Computed values

Formula & Symmetry & experiment & Theory & Volume per atom [Å³/atom] \\
\hline
Zr$_2$TaSiC$_4$ & P3m1 & - & r²SCAN & 14 \\
ZrNb2WP4 & Pmm2 & - & HSE & 16 \\
Nb2Ru & P4/mmm & - & GGA-PBEsol & 16 \\
C40 TiSi$_2$ & - & TiSi2 (Fddd): volume = 14.14 Å³/atom (diffraction) & HSE & 14 \\
ordered ZnS$_{0.5}$Se$_{0.5}$ & R3m & - & r²SCAN & 21 \\
Zn$_3$SSe$_2$ & P3m1 & - & PET-OMAD-S (machine-learned potential) & 21 \\
TiSb$_2$Rh$_9$ & P$\bar{3}$m1 & - & GGA-PBEsol & 15 \\
In$_2$Ga$_2$NAs$_3$ & P3m1 & - & LDA & 22 \\